First-principles data

Compound; Symmetry; System; Functional; Volume per atom [Å3/atom]; measured
Al₂Cu₂Ag₂Au₃; P3m1; at 3 GPa; PET-OMat-S (machine-learned potential); 15.5; -
ZrGe₂SiO₈; Cmm2; -; DFT (r2SCAN); 9.8; -
Ti₂SrBaO₆; Fm3̄m; -; DFT (r2SCAN); 12.4; -
AlLaGe; I4₁md; -; AM05; 22.9; volume = 23.23 Å³/atom (diffraction)
Al₃ScO₆; P3̄m1; -; MACE-MPA-0 (machine-learned potential); 10.0; -
Ga₃AlIn₄P₆As₂; Pm; -0.8% biaxial strain in the (001) plane; GFN1-xTB (tight binding); 24.0; -
SnGeSb₄Se₈; P2/m; -; DFT (r2SCAN); 26.3; -
bütschliite CaK₂C₂O₆; -; -3% biaxial strain in the (10-10) plane; DFT (PBEsol); 13.1; unstrained CaK2C2O6 (R-3m): volume = 13.83 Å³/atom (diffraction)
In₄SbAs₃; P4̄3m; -; DFT (LDA); 29.1; -
V₃Li₂O₄F₄; Pm; -; PBE+U; 11.5; -
Cr₂Hg₄As₃I₃; Pm; -; DFT (PBEsol); 30.1; -
cinnabar-type HgTe; -; -; PET-MAD-S 1.6 (machine-learned potential); 33.3; HgTe (F-43m): volume = 33.85 Å³/atom (diffraction)
TaIrSi2; Pmc21; -; DFT (LDA); 14.1; -
epsilon-Ag3Sn; Pmmn; -; CHGNet 0.3.0 (machine-learned potential); 19.5; volume = 18.49 Å³/atom (diffraction)
B2 GaIr; -; -; SevenNet-0 (machine-learned potential); 14.4; volume = 13.55 Å³/atom (diffraction)
HgCdSeTe; P3m1; -; DFT (PBE); 33.4; -
K3TaNb2O9; Cm; +3% biaxial strain in the (001) plane; DFT (PBEsol); 13.3; -
Cd₄SSe₂Te; Pm; +1.5% biaxial strain in the (010) plane; Stillinger-Weber (force field); 28.9; -
pyrolusite (MnO₂); -; -0.5% biaxial strain in the (100) plane; DFT (PBE); 9.4; unstrained MnO2 (P42/mnm): volume = 9.26 Å³/atom (diffraction)
2H-Au; -; -; DFT (LDA); 16.7; volume = 17.77 Å³/atom (diffraction)
Lu2SbBi; R-3m; -; PET-OMat-S (machine-learned potential); 29.4; -
GeS; Cmcm; -; rev-vdW-DF2; 20.2; GeS (Pnma): volume = 20.48 Å³/atom (diffraction)
trigonal Se; -; +0.8% biaxial strain in the (0001) plane; r²SCAN+D3(BJ); 26.9; unstrained Se (P3121): volume = 27.26 Å³/atom (diffraction)
Mn3NiN; P4/mmm; +0.5% uniaxial strain along [110]; PET-OMat-S (machine-learned potential); 11.1; unstrained Mn3NiN (Pm-3m): volume = 11.74 Å³/atom (diffraction)